{"compound": "zirconium germanate", "space_group": "I-4m2", "system": "on the lattice of ZrSnO4", "method": "AK13", "calculated band gap Eg [eV]": 2.8}
{"compound": "Pb2CdSeSTe", "space_group": "Cm", "method": "DFT (PBEsol)", "calculated band gap Eg [eV]": 0.3}
{"compound": "ordered Ba0.75Ca0.25Te", "space_group": "Cmmm", "system": "+2% biaxial strain in the (001) plane, other dimensions held", "method": "DFT (PBEsol)", "calculated band gap Eg [eV]": 1.4}
{"compound": "ordered Ge0.75Si0.25", "space_group": "P3m1", "system": "-2% biaxial strain in the (0001) plane", "method": "GW (G0W0 from HSE06)", "calculated minimum direct band gap [eV]": 1.307}
{"compound": "Cr2Ta2C3", "space_group": "C2/m", "system": "+3% biaxial strain in the (010) plane", "method": "DFT (PBEsol)", "lowest zone-centre optic mode frequency (negative when imaginary) [1/cm]": 120.2}
{"compound": "LiFe2IO6", "space_group": "R3", "method": "r2SCAN meta-GGA", "cell volume per atom [Å3/atom]": 11}
{"compound": "zinc telluride", "method": "rev-vdW-DF2", "cell volume per atom [Å3/atom]": 29, "measured": "volume = 28.22 Å³/atom (diffraction)"}
{"compound": "Mg5SSe4", "space_group": "Immm", "system": "+1.2% uniaxial strain along [010]", "method": "r2SCAN meta-GGA", "cell volume per atom [Å3/atom]": 20}
{"compound": "FePb2", "space_group": "Fmmm", "method": "r2SCAN meta-GGA", "remark": "doubtful: the cell isn't fully relaxed", "cell volume per atom [Å3/atom]": 23}
{"compound": "BaMgSi3", "space_group": "I-4m2", "method": "PET-OMAD-S (machine-learned potential)", "remark": "doubtful: it relaxed to a cell whose proportions differ from the given one's by over 8%", "cell volume per atom [Å3/atom]": 22}
{"compound": "ordered Mg0.6Cd0.4Se", "space_group": "I-4m2", "system": "on the lattice of Mg3Hg2Se5", "method": "SCAN", "calculated band gap Eg [eV]": 2.0}
{"compound": "Sc2SnC", "space_group": "R-3m", "method": "DFT-LDA", "remark": "doubtful: it includes the strain energy of another functional's geometry", "ΔHf [eV atom⁻¹]": -0.7}
{"compound": "LiTl2AlCl6", "space_group": "Fm-3m", "method": "LDA (VWN)", "remark": "doubtful: the result may owe much to the strain of another method's geometry", "calculated minimum direct band gap [eV]": 3.892}
{"compound": "YPd", "space_group": "Cmcm", "system": "on the lattice of YNi", "method": "MACE-MPA-0 (machine-learned potential)", "remark": "without LO-TO splitting", "top zone-centre optical mode [1/cm]": 201}
{"compound": "SrMgS2O8", "space_group": "R-3", "method": "DFT (PBEsol)", "cell volume per atom [Å3/atom]": 12}
{"compound": "Nb11Os", "space_group": "Immm", "method": "DFT (PBEsol)", "remark": "without LO-TO splitting", "top zone-centre optical mode [1/cm]": 242}
{"compound": "ordered Si0.5Ge0.5", "space_group": "P-4m2", "system": "+3% uniaxial strain along [100]", "method": "r2SCAN meta-GGA", "calculated band gap Eg [eV]": 0.4, "measured": "Si0.5Ge0.5 (alloy, amorphous): optical gap = 1.45 eV (film, hydrogenated a-Si,Ge:H, about 50 at.% Ge, glow discharge, Tauc plot)"}
{"compound": "CsRbK2Au2Sb2", "space_group": "Pm", "system": "-1.5% biaxial strain in the (001) plane", "method": "r2SCAN meta-GGA", "remark": "doubtful", "static k value": 12}
{"compound": "YPt3Ge", "space_group": "P4mm", "method": "rev-vdW-DF2", "near-Fermi-level density of states (DOS, window half-width ≈ 0.2 eV) [states/eV per atom]": 0.411}
{"compound": "Cr2InB", "space_group": "P6_3/mmc", "method": "PBEsol+SOC", "near-Fermi-level density of states (DOS, window half-width ≈ 0.2 eV) [states/eV per atom]": 0.920, "largest local magnetic moment (spin contribution) [Bohr magnetons]": 0.449, "largest absolute orbital contribution to an atom's magnetic moment [Bohr magnetons]": 0.008}
{"compound": "ZnSiSb2", "space_group": "I-42d", "system": "-0.5% biaxial strain in the (100) plane", "method": "HSE06 hybrid DFT", "lowest zone-centre optic mode frequency (negative when imaginary) [1/cm]": 58.92}
{"compound": "ordered Mg0.75Hg0.25S", "space_group": "Cmmm", "method": "HSEsol", "calculated minimum direct band gap [eV]": 1.054}
{"compound": "Ge2N2O", "space_group": "Cmc2_1", "system": "+2% uniaxial strain along [010]", "method": "HSE06 hybrid DFT", "calculated band gap Eg [eV]": 4.4}
{"compound": "TiSnO4", "space_group": "I-4m2", "method": "PET-OMat-S+D3(BJ) (machine-learned potential)", "cell volume per atom [Å3/atom]": 13}
{"compound": "tetragonal copper cadmium germanium selenide", "system": "-0.8% uniaxial strain along [100]", "method": "r2SCAN meta-GGA", "cell volume per atom [Å3/atom]": 23}
{"compound": "TiNbSe4", "space_group": "P2/m", "system": "+1% biaxial strain in the (001) plane", "method": "GFN1-xTB (tight binding)", "remark": "doubtful: it relaxed to a cell whose proportions differ from the given one's by over 8%; without LO-TO splitting", "top zone-centre optical mode [1/cm]": 283}
{"compound": "TaS2H", "space_group": "R3m", "method": "optB88-vdW", "hole effective mass (harmonic mean over directions) [m0]": 0.940, "G_Hill [GPa]": 37.56, "polycrystalline Young's modulus (Hill) [GPa]": 93.44, "elastic tensor component C11 [GPa]": 238.8, "elastic tensor component C12 [GPa]": 75.63}
{"compound": "Sc3Y2Al2N7", "space_group": "R-3m", "method": "DFT (PBEsol)", "ΔHf [eV atom⁻¹]": -1.7}
{"compound": "CdHgZn2Se4", "space_group": "I-4", "method": "DFT-LDA", "remark": "doubtful: it includes the strain energy of another functional's geometry", "ΔHf [eV atom⁻¹]": -0.5}
{"compound": "Sr2LaTaO6", "space_group": "C2/m", "method": "HSE06 hybrid DFT", "ΔHf [eV atom⁻¹]": -3.2}
{"compound": "KLi2SbS4", "space_group": "I-42m", "method": "r²SCAN+D3(BJ)", "average electron effective mass [m0]": 0.67}
{"compound": "Tl2PtBr5Cl", "space_group": "I4mm", "method": "r2SCAN meta-GGA", "average electron effective mass [m0]": 0.48}